Computed values

Within PBEsol, InAlSe₂(010) (space group C2/c) (12.1 Å thick layer) is found to have an EA of 5.18 eV.
Within PBEsol, MoIr (space group P4/mmm) is found to have a calculated energy band gap of 0.00 eV. In experiments on MoIr (Pmma), the band gap is 0 eV (a metal, no gap).
The (11-20) surface of CaAuAs (space group P63mc) (6.6 Å film) was studied in HSE06, where its calculated energy band gap equals 1.86 eV.
SrCa₄S₅ (space group C2/m) was studied in HSE06, where its volume equals 24.0 Å3/atom.
Within r2SCAN, a (001) surface slab of ScZrBi (about 8 Å thick, orientation given in the ordered crystal's axes, with lithium in place of the outermost scandium) is found to have a work function φ of 3.90 eV.
Within LDA, Pb2HfNbO6 (space group I4mm) is found to have an electronic DOS in a window of about ±0.4 eV centered on the Fermi energy of 0.389 states/eV per atom.
Within HSE06, Sc substituting for Mo in MoN (space group P3m1) (1 out of 18) is found to have an electronic DOS in a window of about ±0.4 eV centered on the Fermi energy of 0.421 states/eV per atom.
Within r2SCAN+rVV10, MoRh₅Ga₄(101) (space group P4/mmm) (11.3 Å thick layer) is found to have a surface energy of 2.51 J m⁻².
Within r2SCAN+D3(BJ), a 2D sheet of Hf₂S₃Se (space group P2₁/m) (1 ML) is found to have an EA of 5.07 eV.
Within HSE06, SrCa₂Zn₃(101) (space group P4/mmm) (10.5 Å thick layer) (remark: doubtful: it includes the strain energy of another functional's geometry) is found to have a surface energy of 0.71 J m⁻².
As substituting for O in Li₆CoO₄ (space group P4₂/nmc) (1 out of 16) was studied in HSE06, where its lattice parameter c equals 4.704 Å, its ⟨d⟩ from the doped site to its 7 NNs equals 2.441 Å and its per-atom volume change ΔV/V0 equals 7.235 %.
The (11-20) surface of Rb3Na2AuSb2 (space group R-3m) (11.5 Å film) was studied in r2SCAN, where its surface energy equals 0.34 J m⁻².
LuVO₄(001) (space group P2/c) (10.1 Å thick layer) was studied in HISS, where its calculated energy band gap equals 4.51 eV. Experiment gives LuVO4 (I41/amd) an optical gap of 3.76 eV (at an unstated temperature, by optical absorption, on a single crystal).
P substituting for Sb (next to 1 Al and 3 In) in InAlAsSb (space group Pm) (1 out of 6) was studied in PET-OMat-S (machine-learned potential), where its energy of substitution equals -0.56 eV.
A neutral vanadium monovacancy in VPd₂Zn (space group P4/mmm) (32-atom supercell) was studied in r2SCAN, where its average outward movement of the atoms coordinating the defect site equals -0.014 Å and its maximum atomic displacement in the host lattice equals 0.046 Å.
Within r2SCAN, Sn substituting for In in Ti₃Cu₄In (space group P4/mmm) (1 out of 4) is found to have an a-axis length of 4.229 Å, a lattice parameter c of 6.580 Å, a ⟨d⟩ from the doped site to its 14 NNs of 2.855 Å and a per-atom volume change ΔV/V0 of 0.068 %.
Within BLYP, the (100) surface of ScNbSi (space group P4/nmm) (9.6 Å film) is found to have an electronic DOS in a window of about ±0.2 eV centered on the Fermi energy of 1.151 states/eV per atom.
The (110) surface of CaAgGa4 (space group C2/m) (5.1 Å film) was studied in LDA, where its work function φ equals 3.86 eV.
Within rMS-RPBEl, Ag₄ZnCdAl₂Te₈ (space group C2) (remark: doubtful: it includes the strain energy of another functional's geometry) is found to have a ΔEf of -0.27 eV/atom.
Within PET-OMat-S (machine-learned potential), P substituting for Se in PtPdTe₂Se₂ (space group P2₁/c) (1 out of 8) (remark: doubtful: it includes the strain energy of another functional's geometry) is found to have an energy of substitution of -0.02 eV.
Mn₄CoCu₇Al₄ (space group P-43m) was studied in MACE-MPA-0 (machine-learned potential), where its bulk modulus equals 124 GPa.
Within HSE06, Hf substituting for Eu in KEuPdO3 (space group C2/m) (1 in 6) is found to have a calculated largest Eg near the Fermi energy of 1.912 eV, a calculated highest occupied to lowest unoccupied eigenvalue gap of 0.175 eV, a net spin magnetic moment per cell of 31 Bohr magnetons and a largest on-site spin moment of 6.207 Bohr magnetons.
Within PBEsol, a (100) surface slab of Sc₂Au₂Zn₃ (about 9 Å thick, orientation given in the ordered crystal's axes, with silver in place of the outermost gold) is found to have a work function φ of 3.57 eV.
AuCu (space group I4₁/amd) was studied in PBEsol, where its ΔEf equals -0.03 eV/atom. Measurements on AuCu (phase not stated) find a formation enthalpy of -4.46 kcal/mol (298.15 K).